## Cs3CuAu2Zr3N6 (space group C222)
MACE-MPA-0 (machine-learned potential) results
formation enthalpy: -0.34 eV per atom

## Sc2Hf5ZrN2 (space group Amm2)
PBEsol results
formation enthalpy: -0.81 eV per atom

## In4N3As (space group Cm)
LAK results
remark: doubtful: it includes the strain energy of another functional's geometry
formation enthalpy: -0.03 eV per atom

## indium aluminum gallium oxide (In4AlGa3O12) (space group R3)
PBE+D3 results
remark: doubtful: it includes the strain energy of another functional's geometry
formation enthalpy: -1.88 eV per atom

## cesium rubidium platinum chloride (CsRbPtCl6) (space group F-43m)
RPBE results
formation enthalpy: -1.48 eV per atom

## CsAuI2Cl (space group I4/mmm)
r2SCAN results
remark: doubtful: it includes the strain energy of another functional's geometry
formation enthalpy: -1.07 eV per atom

## NbW3Se2S6 (space group Pm)
PET-OMAD-S (machine-learned potential) results
remark: doubtful: it includes the strain energy of another functional's geometry
formation enthalpy: -0.72 eV per atom

## sodium nickel chloride (Na2NiCl4) (space group Pbam)
PET-OMat-S (machine-learned potential) results
formation enthalpy: -1.43 eV per atom

## CsSi (cesium monosilicide) (space group Cmcm)
PBEsol results
formation enthalpy: 0.05 eV per atom

## Sr2OS (space group R-3m)
PBE results
remark: doubtful: it includes the strain energy of another functional's geometry
formation enthalpy: -2.32 eV per atom

## hafnium vanadium silicide (HfVSi) (space group P4/nmm)
r2SCAN+rVV10 results
remark: doubtful: it includes the strain energy of another functional's geometry
formation enthalpy: -0.80 eV per atom

## lithium tantalum niobium oxide (Li2TaNbO6) (space group R3)
MACE-MPA-0+D3(BJ) (machine-learned potential) results
formation enthalpy: -2.76 eV per atom

## GeSi2 (space group C2/m)
AM05 results
remark: doubtful: it includes the strain energy of another functional's geometry
formation enthalpy: 0.02 eV per atom

## antimonselite (antimony selenide), sheet, 1 layer
r2SCAN+D3(BJ) results
formation enthalpy: -0.18 eV per atom

## monoclinic cobalt diantimonide
LDA results
formation enthalpy: -0.15 eV per atom
expt.: formation enthalpy -54 kJ/mol (298 K)

## In3Ga2Al3P7N (space group Cm)
PBEsol results
formation enthalpy: -0.33 eV per atom

## lead tin selenide (Pb2SnSe3) (space group Immm)
PET-MAD-S 1.6 (machine-learned potential) results
formation enthalpy: -0.59 eV per atom

## LaYAg2W4O16 (space group C2)
vdW-DF-cx results
formation enthalpy: -2.44 eV per atom

## TiSi (titanium monosilicide) (space group Cmmm)
PBEsol results
formation enthalpy: -0.62 eV per atom
expt.: TiSi (Pnma): formation enthalpy -143 kJ/mol (mass spectrometry)

## MgGe3O4, sheet
PBEsol results
formation enthalpy: -1.34 eV per atom

## MnNiCl2I2 (space group Cm), sheet, 1 layer
LDA results
formation enthalpy: -0.64 eV per atom

## lanthanum zinc germanide (La2Zn6Ge3) (space group P-62m)
r2SCAN results
formation enthalpy: -0.52 eV per atom

## C54-titanium disilicide
PBE results
remark: doubtful: it includes the strain energy of another functional's geometry
formation enthalpy: -0.55 eV per atom
expt.: formation enthalpy -170 kJ/mol (give or take 0.029, by high-temperature calorimetry)

## Al2Ga4As3I3 (space group Cm)
LDA results
remark: doubtful: it includes the strain energy of another functional's geometry
formation enthalpy: -0.25 eV per atom